Computed values

Calculations on V<sub>5</sub>Mo<sub>3</sub>MnSn (Cm, #8) with DFT (PBE) yield a G-modulus of 81 GPa and an E of 214 GPa.
Calculations on Li<sub>3</sub>Ag<sub>2</sub>FeCl<sub>8</sub> (P-3m1, #164) with r2SCAN+U yield a net magnetization of 0.0 μB per atom.
Calculations on Na<sub>2</sub>NiBr<sub>4</sub> (Cmmm, #65) with r2SCAN+rVV10 yield a net magnetization of 0.0 μB per atom.
With r2SCAN+rVV10, we obtain for Ta<sub>4</sub>SiTe<sub>4</sub> (Ibam, #72) a formation energy of -0.6 eV/atom.
Calculations on Li<sub>3</sub>TaO<sub>4</sub> (P2/c, #13) with evGW0 from r2SCAN yield an evGW0 direct band gap of 7.67 eV. As measured, Li3TaO4 (alloy, Fm-3m) has a smallest direct gap of 4.95 eV (diffuse reflectance).
Calculations on GeSi<sub>2</sub>O<sub>6</sub> (P3<sub>2</sub>, #145) with r2SCAN meta-GGA yield a formation energy of -2.6 eV/atom.
Calculations on CuCoF<sub>6</sub> (C2/c, #15) with r2SCAN+U yield a theoretical density of 4.45 g/cm^3 and an energy above the convex hull of competing phases of 13 meV/atom.
With DFT (PBE), we obtain for K<sub>4</sub>OBr<sub>2</sub> (I4/mmm, #139) a theoretical density of 2.41 g/cm^3, an energy above the convex hull of competing phases of -4 meV/atom and an atomisation energy per atom of 2.80 eV/atom.
With r2SCAN+rVV10, we obtain for Cs<sub>7</sub>Cu<sub>2</sub>Cl<sub>11</sub> (Pmm2, #25) a maximum local magnetic moment of 0.58 μB, a magnetization of 0.00 T and a FM stabilisation energy against the most favourable competing order of -1 meV per magnetic atom.
Calculations on Ba<sub>2</sub>La<sub>2</sub>Mn<sub>4</sub>O<sub>11</sub> (Cmmm, #65) with r2SCAN+U yield a theoretical density of 6.40 g/cm^3 and an energy above the convex hull of competing phases of -23 meV/atom.
Calculations on half-Heusler GdNiSb with r2SCAN meta-GGA yield a G-modulus of 57 GPa and an E of 143 GPa.
With r2SCAN meta-GGA, we obtain for Co<sub>2</sub>Be<sub>2</sub>Si (I4/mmm, #139) a maximum local magnetic moment of 0.39 μB, a magnetization of 0.00 T, an unsigned degree of spin polarisation at E<sub>F</sub> of 0.0 % and a FM stabilisation energy against the most favourable competing order of -3 meV per magnetic atom.
With r2SCAN meta-GGA, we obtain for HfNi<sub>4</sub>B<sub>4</sub> (P4<sub>2</sub>/nmc, #137) (spin polarization neglected) a theoretical bandgap energy of 0.0 eV.
With DFT (PBE), we obtain for Ni<sub>2</sub>ZrSb (P6<sub>3</sub>/mmc, #194) a net magnetization of 0.0 μB per atom.
Calculations on SnWO4 (I41md) with r2SCAN+U yield a net magnetization of 0.3 μB per atom.
Calculations on MgCdBe2Te4 (I-4) with r2SCAN meta-GGA yield a formation energy of -0.6 eV/atom.
Calculations on hexagonal La2O3 (P-3m1) with BEEF-vdW yield a net magnetization of 0.0 μB per atom.
With r2SCAN meta-GGA, we obtain for LaRhZn<sub>2</sub> (Pnma, #62) a G-modulus of 29 GPa and an E of 79 GPa.
With HSE06 hybrid DFT, we obtain for ZrPtGe (Pnma, #62) a net magnetization of 0.0 μB per atom.
Calculations on ZrTiFe<sub>4</sub> (P-3m1, #164) with r2SCAN meta-GGA yield a maximum local magnetic moment of 2.59 μB, a magnetization of 0.97 T and an unsigned degree of spin polarisation at E<sub>F</sub> of 2 %.
With HSE06+D3, we obtain for Mg<sub>5</sub>ZnBi<sub>4</sub> (P3m1, #156) a net magnetization of 0.0 μB per atom.
Calculations on Ca(BH4)2 (P3121) with r2SCAN meta-GGA yield a high-frequency dielectric constant ε<sub>∞</sub> (r2SCAN) of 2.17.
With r2SCAN+U, we obtain for NaCuNiF<sub>6</sub> (P4<sub>2</sub>nm, #102) a mean atomic volume of 12 Å³ per atom.
Calculations on IrTe<sub>6</sub>Br<sub>3</sub> (R-3c, #167) (gap: HSE06, wavelength: 589, thickness: 500) with HSE06 (with PBE's spin-orbit coupling added) yield a theoretical band gap indirectness with SOC (E<sub>dir</sub> − E<sub>g</sub>) of 0.28 eV.
With r2SCAN+U, we obtain for FeAs<sub>2</sub>O<sub>6</sub> (P-31m, #162) a formation energy of -1.5 eV/atom.
Calculations on LiYbAs (P-62m, #189) (spin polarization neglected) with r2SCAN meta-GGA yield a G-modulus of 42 GPa and an E of 99 GPa.
Calculations on LiMgPdP (F-43m, #216) with r2SCAN meta-GGA yield a theoretical density of 4.75 g/cm^3, an energy above the convex hull of competing phases of 290 meV/atom, an atomisation energy per atom of 3.19 eV/atom and a total DOS at the Fermi energy of 0.31 per eV per atom.
With LDA against the same mixture, we obtain for Ag<sub>3</sub>Mg<sub>8</sub>Al<sub>3</sub>S<sub>14</sub> (P2<sub>1</sub>, #4) (compare: mixture) an E(compound) − E(competing-phase mixture) in DFT-LDA of 55 meV/atom.
Calculations on Li<sub>7</sub>N<sub>2</sub>Cl (Cm, #8) with r2SCANh yield a theoretical bandgap energy of 2.8 eV.
Calculations on HgSiF<sub>6</sub> (R-3, #148) with r2SCAN+rVV10 yield a formation energy of -2.8 eV/atom.
With r2SCAN meta-GGA, we obtain for CsHgClF<sub>2</sub> (I4/mcm, #140) a formation energy of -1.9 eV/atom.
Calculations on VBO<sub>4</sub> (I-4, #82) with DFT (PBEsol) yield a formation energy of -2.4 eV/atom.